DFT results

| compound | symmetry | case | functional | remark | mean atomic volume [Å3/atom] | experiment |
|---|---|---|---|---|---|---|
| α-Zr | P6<sub>3</sub>/mmc | - | PET-MAD-S 1.6 (machine-learned potential) | - | 23.6 | volume = 23.28 Å³/atom (diffraction) |
| AlInB<sub>2</sub>Sb<sub>4</sub> | P-4m2 | periodic 1/1 multilayer | PBE+D3(BJ) | - | 24.6 | - |
| Mg<sub>2</sub>SnGeO<sub>6</sub> | Pm | periodic 2/2 multilayer | SevenNet-l3i5 (machine-learned potential) | - | 11.7 | - |
| EuSrAgAuAs<sub>2</sub> | P3m1 | periodic 1/1 multilayer | PET-OMat-S (machine-learned potential) | - | 24.8 | - |
| ScAlB<sub>2</sub>N<sub>4</sub> | P3m1 | periodic 2/2 multilayer | PBEsol | - | 9.0 | - |
| PdRuCo<sub>8</sub> | P2/m | periodic 1/1 multilayer | MACE-MPA-0 (machine-learned potential) | - | 11.8 | - |
| TaVNb<sub>2</sub>C<sub>2</sub>N<sub>2</sub> | Pm | periodic 2/2 multilayer | LAK | - | 10.9 | - |
| SiC3 | P-4m2 | - | GFN1-xTB (tight binding) | - | 8.2 | - |
| Ti4Si2PbGe | Pmmm | 1 + 1 superlattice | LDA | doubtful: the cell's symmetry or starting geometry may have kept it from a lower structure | 15.7 | - |
| MnFe<sub>3</sub>Ni<sub>3</sub>Co | Pmm2 | periodic 2/2 multilayer | MEAM (force field) | - | 11.5 | - |
| Mn2CuCoSn2 | P-6m2 | - | PBE | - | 15.5 | - |
| Sb<sub>3</sub>AlAs<sub>4</sub> | Pmm2 | - | MACE-MPA-0 (machine-learned potential) | - | 26.0 | - |
| BaPbHfSnO<sub>6</sub> | P4mm | periodic 1/1 multilayer | SevenNet-0 (machine-learned potential) | - | 14.5 | - |
| SnSi<sub>2</sub>GeO<sub>8</sub> | P-4m2 | periodic 2/2 multilayer | PBEsol | - | 20.6 | - |
| FeCo<sub>2</sub>Ni | P3m1 | - | PBEsol | - | 10.6 | - |
| antifluorite Mg2Ge | Fm-3m | - | PBEsol | - | 21.5 | - |